First-principles data

HSE06 predicts that NbFe2In [Fm-3m] has a calculated smallest direct gap of 1.695 eV.

HSE06+D3(BJ) predicts that In₂GaTeSe₂ [P3m1] (under uniaxial strain of -1.6% in the [112̄0] direction) has a calculated band gap of 0.7 eV.

PBEsol predicts that AuCu₄InSn₂ [Pmm2] (remark: doubtful: the cell and its end members may not have kept one structure) has an energy of mixing from AuCu4Sn3 and AuCu4In3 in the Pmm2 structure of 4.138 meV/atom.

r2SCAN gives Na₅H₄Cl [Immm] a density of 1.596 g/cm³, a mean distance to the nearest neighbour of 2.416 Å, a lattice constant a of 3.514 Å, a lattice constant b of 5.164 Å, a lattice constant c of 17.72 Å and a mean distance from the Na site to its 6 nearest neighbours of 2.527 Å.

PET-OMat-S (machine-learned potential) predicts that Ag₄TeS₇ [P1] ((001)-plane biaxial strain: +2.4%) has an energy relative to the unstrained cell of 3.700 meV/atom and a mean in-plane stress, positive in tension of 1.060 GPa.

r2SCAN predicts that SrGeN2 [I-42d] has a lowest optical phonon at the zone centre (negative if imaginary) of 127.7 cm⁻¹.

r2SCAN predicts that ScIn₂GaN₄ [C2/m] has a calculated smallest direct gap of 1.742 eV.

r2SCAN predicts that InAl₄GaN₆ [Cm] has an electron effective mass of 0.28 m_e.

HSE06 predicts that Li2GeSe3 [Imm2] has a formation energy of -0.9 eV/atom.

HISS+SOC predicts that In₆GaAlAs₈ [R3m] (with the lattice vectors of In₆GaAlP₈) has a calculated band gap of 1.1 eV.

LDA predicts that Zn2ZrO4 [Pbam] has a calculated band gap of 2.6 eV.

PBEsol gives TiNbVW [F4̄3m] ((001)-plane biaxial strain: +0.75%) a lowest optical phonon at the zone centre (negative if imaginary) of 162.1 cm⁻¹.

PBEsol gives In₃BN₂As₂ [Cm] a lowest optical phonon at the zone centre (negative if imaginary) of 46.24 cm⁻¹.

vdW-DF-cx+U gives MgZn₂Te₃ [Pmn2₁] a calculated smallest direct gap of 1.667 eV.

r²SCAN-L predicts that VPt [P4/mmm] ((001)-plane biaxial strain: -1%) has a volume of 14 Å³/atom. Experiment gives unstrained VPt (P4/mmm) a volume of 14.08 Å³/atom (diffraction).

WC gives Rb₂AuBr [P4/mmm] a volume of 34 Å³/atom.

r2SCAN predicts that MoBiAs [Cmc2₁] (remark: without LO-TO splitting) has a highest zone-center phonon of 252 cm-1.

r2SCAN gives TiNiGe [P6̄m2] (remark: without LO-TO splitting) a highest zone-center phonon of 300 cm-1.

r2SCAN gives Ba₂ZrTiN₄ [P4mm] ((001)-plane biaxial strain: +1.2%) a volume of 17 Å³/atom.

PBEsol gives LaZnGe [P4/nmm] a bulk modulus of 51 GPa.

LDA gives NiAs-type MgTe [P6₃/mmc] (applied [11̄00]–[112̄0] shear of +3%) an energy relative to the unstrained cell of 1.651 meV/atom and a shear stress of 0.706 GPa.

PBEsol predicts that Ca₂AuAg [Fm3̄m] has an electron-phonon coupling constant λ of 0.346 and an electrons' mean free path at 300 K of 9.102 nm.

GFN1-xTB (tight binding) predicts that Ga₅AlP₂As₄ [R3] (under uniaxial strain of +2.4% in the [11̄00] direction) has a volume of 23 Å³/atom.

r2SCAN gives FrLuO₂ [P6₃/mmc] a lowest optical phonon at the zone centre (negative if imaginary) of 32.83 cm⁻¹, a mean electronic relative permittivity of 4.148, a long-wavelength refractive index (mean over directions) of 2.037 and a birefringence (extraordinary less ordinary index) of -0.074.